Compound, Space group, System, Method, Remark, Result, experimental value
rhombohedral Ti3Mo2Si2C7, R3m, "-2.25% biaxial strain parallel to (0001), zero out-of-plane strain", SevenNet-0 (machine-learned potential), -, lowest q = 0 optical phonon frequency ν_opt (minus sign if imaginary) -37.67 cm-1, -
rhombohedral Ca2OS, R-3m, -, DD-RSH-CAM, -, calculated E_g 4.2 eV, -
monoclinic YIn2BiSeS3, Pm, -, DFT (r2SCAN), "doubtful: the cells may differ in a second way, such as a distortion that only some of them made, so their differences needn't come from the stated change", mean electronic dielectric constant ε_∞ 9.803, -
NbCdBr4, C2/m, on the lattice of NbCdI4, HSE06+D3(BJ), -, lowest q = 0 optical phonon frequency ν_opt (minus sign if imaginary) 42.06 cm-1, -
Cd4SnGeO8, C2/m, +1% biaxial strain in the (010) plane, r2SCAN+D3(BJ), -, strain energy 1.687 meV atom⁻¹; mean in-plane normal stress in the tension-positive convention 2.059 GPa, -
orthorhombic NiGe, -, "-3% biaxial strain parallel to (001), zero out-of-plane strain", DFT (LDA), -, N(E) within ~0.2 eV of E_F 0.321 states/eV per atom, -
chalcopyrite CdGeP2, I-42d, uniaxial [001] strain of -0.5%, DD-RSH-CAM, -, calculated E_g 1.6 eV, unstrained CdGeP2 (I-42d): band gap 1.8 eV
tetragonal Ag2RhCu, P4mm, -, PET-OMat-S (machine-learned potential), -, atomic volume 15 Å³/atom, -
monoclinic K2CaHfS4, P2/m, -, DFT (r2SCAN), -, lowest q = 0 optical phonon frequency ν_opt (minus sign if imaginary) 64.20 cm-1, -
monoclinic WN, Cm, -, DFT-PBEsol, -, "N(E) within ~0.2 eV of E_F 0.131 states/eV per atom; product of resistivity and electron mean free path, averaged over directions 41.45 10⁻¹⁶ Ω m²", -
monoclinic ZnSeF, C2, -, DFT-PBEsol, -, calculated E_g 1.4 eV, -
LiMgPtSn, F-43m, -, OFR2, -, heat of formation -0.7 eV atom⁻¹, -
TlPbBr3, R3c, -, DFT (LDA), -, conduction-band effective mass 1.12 m0, -
tetragonal Au4SnSb, P4/mmm, -, DFT-PBEsol, -, bulk elastic modulus 113 GPa, -
orthorhombic ordered ZnS0.25Se0.5Te0.25, Amm2, -, BEEF-vdW, -, bulk elastic modulus 52 GPa, -
triclinic CaIn2PbIBr5, P1, -, hybrid DFT (HSE06), -, atomic volume 39 Å³/atom, -
orthorhombic In2AlAs2Bi, Imm2, -, DFT-PBEsol, -, heat of formation -0.1 eV atom⁻¹, -
Ga5PAs3Sb, R3m, -, hybrid DFT (HSE06), -, calculated E_g 0.5 eV, -
MgZn2O3, P3m1, -, vdW-DF-C09, -, atomic volume 12 Å³/atom, -
orthorhombic Sr2AgAuAsPO8, Amm2, -, MACE-MPA-0 (machine-learned potential), -, v_t (polycrystal) 2.267 km/s; elastic-constant Debye temperature T_D 305.4 K, -
trigonal InGa2PSb2, P3m1, -, PET-OMat-S (machine-learned potential), -, atomic volume 29 Å³/atom, -
cubic Ni2AuSn, Fm-3m, -, DFT-PBEsol, -, N(E) within ~0.2 eV of E_F 0.528 states/eV per atom; ⟨v_F⟩ 6.685 10⁵ m/s; VRH shear modulus G 29.90 GPa; modulus of elasticity (Hill average) 84.83 GPa; elastic tensor component C11 181.1 GPa; elastic tensor component C12 169.6 GPa, -
orthorhombic ordered Hg0.5Zn0.5S0.5Te0.5, I212121, -, DFT-PBEsol, -, heat of formation -0.4 eV atom⁻¹, -
CaScCu2Ge2, P-3m1, -, DFT (LDA), -, N(E) within ~0.2 eV of E_F 0.394 states/eV per atom, -
tetragonal Mg5ZnO6, P4/mmm, under 4.5 GPa, PET-MAD-S 1.6 (machine-learned potential), -, direction-averaged lattice contribution to the thermal conductivity at 300 K 25.66 W m-1 K-1; κ_lat ⊥ c at 300 K 28.84 W m-1 K-1; c-axis κ_lat at 300 K 19.29 W m-1 K-1; average lattice thermal conductivity of the isotopically pure crystal at 300 K 27.58 W m-1 K-1, -
cubic ordered Mg0.75Hg0.25S, P-43m, under 1 GPa, DFT (r2SCAN), -, lowest q = 0 optical phonon frequency ν_opt (minus sign if imaginary) 54.63 cm-1; direction-averaged lattice contribution to the thermal conductivity at 300 K 5.403 W m-1 K-1; average lattice thermal conductivity of the isotopically pure crystal at 300 K 5.521 W m-1 K-1, -
monoclinic RbTaSCl4, C2, "+2% biaxial strain parallel to (010), zero out-of-plane strain", r2SCAN50, -, calculated E_g (direct) 6.409 eV, -
monoclinic CaOCl, C2/m, -, DFT-PBEsol, -, bulk elastic modulus 16 GPa, -
tetragonal RuRhGa2, P4/mmm, -, r2SCAN+rVV10, -, heat of formation -0.6 eV atom⁻¹, -
monoclinic K2ThCu2S4, C2/m, under 1.5 GPa, hybrid DFT (HSE06), -, lattice constant a 14.44 angstrom; b-axis lattice constant 4.001 angstrom; c-axis length 7.500 angstrom; mass density 4.612 g cm⁻³; mean nearest-neighbor separation 2.595 angstrom; shortest S nearest-neighbour distance 2.363 angstrom, "K2ThCu2S4 (C2/m): a = 14.522, b = 4.026, c = 7.566 Å (on the paper's own axes)"
trigonal ordered HfSe1.5S0.5, P-3m1, -, r2SCAN+D3(BJ), -, heat of formation -1.6 eV atom⁻¹, -
rhombohedral SnHg2ZnTe4, R3m, -, DFT-PBEsol, -, heat of formation -0.1 eV atom⁻¹, -